DFT results

compound  symmetry  case  measured  theory  remark  result
Pb$_2$CrSe$_2$Te  P3m1, trigonal  -  -  PBE  doubtful: it includes the strain energy of another functional's geometry  formation energy -0.3 eV/atom
CsLiS$_2$  P3m1, trigonal  -  -  HSE06@PBE  -  calculated smallest direct gap 2.213 eV
TaNb$_3$P$_4$  Pm, monoclinic  -  -  PBE  -  density of states within about 0.2 eV of the Fermi level 0.693 states/eV per atom
LiAuB2Si2  P-3m1  -  -  LDA (VWN)  -  density of states within about 0.2 eV of the Fermi level 0.160 states/eV per atom
SnGeHf$_2$O$_6$  -  free-standing 2D crystal  -  SCAN  -  calculated smallest direct gap 3.856 eV
MgSn$_3$O$_4$  Cm, monoclinic  -  -  HSE06  -  calculated smallest direct gap 1.928 eV
ScGaN$_2$  P3m1, trigonal  (11$\bar{2}$0) in-plane biaxial strain of +1.5%  -  PBEsol  -  electron effective mass 0.21 m_e
Pt2Al3  P-3m1  -  a = 4.207, c = 5.173 Å (Ni2Al3 type, powder XRD with LaB6 standard); Pt2Al3 (phase not stated): density 9.862 g/cm³ (phase stable below 1794 K, X-ray)  r²SCAN  -  lattice constant a 4.210 Å; lattice constant c 5.185 Å; density 9.828 g/cm³; mean distance to the nearest neighbour 2.510 Å